DFT results

Compound	Space group	Case	experimental value	Theory	Remark	Volume [Å^3/atom]
Mn<sub>6</sub>Hg<sub>2</sub>S<sub>7</sub>Se	P3m1, #156	-	-	r²SCAN	not the ground state	23.7
C14H16N2Se6	P-1	at 4 GPa	-	PET-MAD-S 1.6+D3(BJ) (machine-learned potential)	-	9.9
tantalum niobium tungsten carbide TaNb<sub>6</sub>WC<sub>4</sub>	P3m1, #156	under 8 GPa	-	r²SCAN	-	13.4
scandium zinc aluminum oxide ScZn<sub>3</sub>AlO<sub>6</sub>	R3m, #160	-	-	rigid-ion Morse (force field)	-	11.0
Pb<sub>2</sub>BO<sub>3</sub>Br	P321, #150	-	-	HSE	-	21.2
GaIn<sub>3</sub>NAs<sub>3</sub>	R3m, #160	under 4 GPa	-	PET-MAD-S 1.6 (machine-learned potential)	-	22.7
lanthanum iridium silicide LaIrSi	P2<sub>1</sub>3, #198	under 0.5 GPa	LaIrSi (P213) at ambient pressure: volume = 21.47 Å³/atom (diffraction)	r²SCAN	-	21.9
ordered Si<sub>0.5</sub>Sn<sub>0.5</sub>	P-3m1, #164	uniaxial strain ∥ [11-20]: -2%	-	GFN1-xTB (tight binding)	-	27.2
LaYZn2Ga2	P-3m1	-	-	GGA-PBEsol	-	20.9
Bi<sub>3</sub>SbS<sub>3</sub>	P2<sub>1</sub>/m, #11	-2% isotropic strain within the (100) plane	-	PET-MAD-S 1.6 (machine-learned potential)	-	30.0
tungsten chromium boride W<sub>3</sub>CrB<sub>4</sub>	Imm2, #44	uniaxial strain ∥ [100]: +1.5%	-	MACE-MPA-0 (machine-learned potential)	-	10.0
magnesium aluminum silicide Mg<sub>2</sub>AlSi<sub>2</sub>	Immm, #71	-	-	GGA-PBEsol	-	17.9
MgCu2SiTe3S	Pc	-	-	MACE-MPA-0 (machine-learned potential)	-	26.2
magnesium cadmium mercury telluride Mg<sub>2</sub>CdHgTe<sub>4</sub>	I-4, #82	-1.5% isotropic strain within the (001) plane	-	HSE	-	34.1
C<sub>7</sub>H<sub>7</sub>ClO<sub>4</sub>	P-1, #2	+4.5% isotropic strain within the (010) plane	unstrained C7H7ClO4 (P-1): volume = 10.36 Å³/atom (120 K, diffraction)	PET-OMat-S+D3(BJ) (machine-learned potential)	-	10.7
C<sub>18</sub>H<sub>12</sub>N<sub>4</sub>	P-1, #2	+1.5% isotropic strain within the (001) plane	unstrained C18H12N4 (P-1): volume = 11.19 Å³/atom (295 K, diffraction)	r²SCAN+D3(BJ)	-	10.7
uranium iridium silicide UIrSi<sub>2</sub>	Immm, #71	-	-	LDA	-	16.8
Al<sub>2</sub>Co<sub>2</sub>RhIrTi<sub>2</sub>	P-4m2, #115	-	-	GGA-PBEsol	-	13.1
Sn<sub>6</sub>GeSi<sub>5</sub>	P3m1, #156	-0.75% isotropic strain within the (11-20) plane	-	GGA-PBEsol	-	26.8
ordered Hf<sub>3</sub>Te<sub>0.75</sub>S<sub>0.25</sub>	P1, #1	-	-	r²SCAN	-	21.2
hafnium molybdenum nitride HfMo<sub>2</sub>N<sub>2</sub>	Immm, #71	-	-	vdW-DF3-opt1	-	11.8
C<sub>14</sub>H<sub>12</sub>N<sub>2</sub>S<sub>4</sub>	P-1, #2	-	-	r²SCAN+D4	-	11.0
KSbSeTe	R3m, #160	-	-	r²SCAN	-	32.5
titanium niobium silicide Ti<sub>3</sub>NbSi<sub>2</sub>	Cmcm, #63	-	-	GGA-PBEsol	-	15.3